{"formula": "PtCoO2", "sg": "R-3m", "case": "(11-20) surface, 4.2 Å film", "xc": "SevenNet-0 (machine-learned potential)", "specific surface energy [J/m2]": 0.72}
{"formula": "tetragonal Nb1 Ru2 Ta1(110)", "sg": "No. 123", "case": "6.4-Å-thick slab", "xc": "PBE", "work function φ [eV]": 4.19}
{"formula": "WMoSe4", "sg": "Pmma", "case": "sheet, 4 layers", "expt.": "bulk WMoSe4 (alloy, P63/mmc): smallest direct gap 1.6 eV (80 K, reflectance)", "xc": "PBE+D3(BJ)", "computed direct band gap [eV]": 1.158}
{"formula": "orthorhombic Ni3 Ta1(100)", "sg": "No. 59", "case": "4.2-Å-thick slab", "xc": "PBE", "work function φ [eV]": 4.86}
{"formula": "antipolar orthorhombic HfO2(001)", "case": "5.0-Å-thick slab", "expt.": "HfO2 (phase not stated): electron affinity 2.7 eV", "xc": "HSE06@PBE", "conduction band minimum below the vacuum level [eV]": 3.54}
{"formula": "hcp Zn", "sg": "P63/mmc", "expt.": "volume 15.21 Å³/atom (diffraction)", "xc": "PET-OMat-S (machine-learned potential)", "volume per atom [Å^3/atom]": 15.1}
{"formula": "orthorhombic Cd1 S1 Se1 Zn1", "sg": "No. 24", "xc": "PET-OMat-S (machine-learned potential)", "volume per atom [Å^3/atom]": 24.7}
{"formula": "Ga2AsBi", "sg": "R3m", "xc": "LDA", "D(E) averaged from about 0.4 eV below to about 0.4 eV above E_F [states/eV per atom]": 0.115}
{"formula": "trigonal C2 Nb1 Ta1", "sg": "No. 156", "case": "vanadium substituting for Ta, 1 of 9 replaced", "xc": "PBEsol", "unit-cell edge length a [Å]": 3.017, "c-axis lattice parameter [Å]": 5.696, "⟨d_NN⟩ (dopant site, 6-fold coordination) [Å]": 2.202, "change in average atomic volume [%]": -0.986}
{"formula": "β-Si3N4(0001)", "sg": "No. 176", "case": "5.9-Å-thick slab", "expt.": "Si3N4 (phase not stated): mean surface energy 1.8 J/m² (clean powder surface)", "xc": "PBE+D3(BJ)", "specific surface energy [J/m2]": 2.97}
{"formula": "Pt2Al3", "sg": "P-3m1", "case": "neutral Pt-on-Al antisite (6-fold site), under -0.8% of biaxial strain in the (0001) plane, 45-atom cell, Al-rich", "xc": "PBEsol", "remark": "doubtful", "formation energy [eV]": 4.50}
{"formula": "Ga2Al2Se3S", "sg": "P3m1", "case": "P substituting for Se (site 5 of 6), 1 in 18", "xc": "HSE06", "remark": "doubtful", "total magnetic moment per cell [μB]": 0.500, "maximum site-projected spin moment [μB]": 0.131}